DFT results

- Nb4SeTe7 (Pm): rVV10 energy of formation -0.42 eV/atom
- lithium copper hydride (LiCuH2) (No. 123): LAK density of states within about 0.2 eV of the Fermi level 0.122 states/eV per atom
- VSSe, nanosheet, at the lattice parameters of MoSSe: WC largest spin moment on one atom 0.799 μB
- Sn2HfRuO6 (Fm-3m): MACE-MPA-0 (machine-learned potential) (remark: without LO-TO splitting) top optical phonon 785 cm-1
- Zn3S2Te (No. 156): HSE calculated band gap 1.16 eV
- InAl2PAs2 (Cm): PW91 calculated smallest direct gap 1.312 eV
- sodium thallium manganese fluoride (NaTl2MnF6) (No. 139): PBE+U largest spin moment on one atom 3.820 μB
- SrV2Ru2O9 (Cmc21): PBE+U largest spin moment on one atom 0.170 μB
- yttrium scandium indium nitride (YScIn2N4) (No. 1): LDA energy of formation -1.12 eV/atom
- sodium nickel oxide (No. 63), spin-restricted: PBE+U (remark: doubtful: the average over energy may be far from the value at the Fermi level itself, and can even change the other way) density of states within about 0.4 eV of the Fermi level 0.592 states/eV per atom
- zinc-blende indium arsenide, (001) biaxial strain, ε = -0.8%: PBE0 calculated band gap 0.50 eV; vs expt.: unstrained InAs (F-43m): band gap 0.36 eV
- Sc4Te2Se (No. 166): GGA-PBEsol calculated band gap 0.00 eV
- intermetallic ReRu (No. 156), (0001) biaxial strain, ε = -1.5%: GGA-PBEsol volume 13.6 Å³/atom
- Cr2AlB2 (Cmmm): LDA density of states within about 0.2 eV of the Fermi level 0.513 states/eV per atom
- gallium aluminum antimonide (GaAlSb2) (No. 156): GGA-PBE energy of formation -0.15 eV/atom
- C5Si (No. 156), (0001) biaxial strain, ε = +0.75%: PBE0 calculated band gap 3.02 eV